Calculated properties

Measurements on LiAlSe2 (Pna21) find a band gap of 3.6 eV (powder, optical band gap). Calculations on LiAlSe2 (space group I-42d) with r2SCAN+rVV10 yield a theoretical energy band gap of 3.4 eV.
With G0W0 with spin-orbit coupling, we obtain for In<sub>3</sub>LaS<sub>6</sub> (space group P2<sub>1</sub>/m, #11) a theoretical energy band gap of 2.0 eV.
With G0W0 with spin-orbit coupling, we obtain for InAsSe (space group Pnma, #62) a theoretical energy band gap of 1.4 eV.
Calculations on Sn3WO6 (space group C2/c) with r2SCAN+rVV10 yield a theoretical energy band gap of 1.3 eV.
With optB86b-vdW, we obtain for Ni<sub>2</sub>BiTe<sub>2</sub> (space group P6<sub>3</sub>/mmc, #194) a theoretical energy band gap of 0.0 eV.
With r2SCAN+rVV10, we obtain for Na2Au3Bi5 (space group Cmc21) a theoretical energy band gap of 0.0 eV.
Calculations on VNbO<sub>5</sub> (space group P4/nmm, #129) with r2SCAN yield a theoretical energy band gap of 2.1 eV.
With r2SCAN+rVV10, we obtain for Rb5TlSe4 (space group P21/m) a theoretical energy band gap of 1.8 eV.